Computed values

Formula & Space group & Theory & Volume [Å^3/atom] & measured \\
\hline
1T-titanium disulphide & P-3m1 & rVV10 & 19.5 & volume 18.96 Å³/atom (diffraction) \\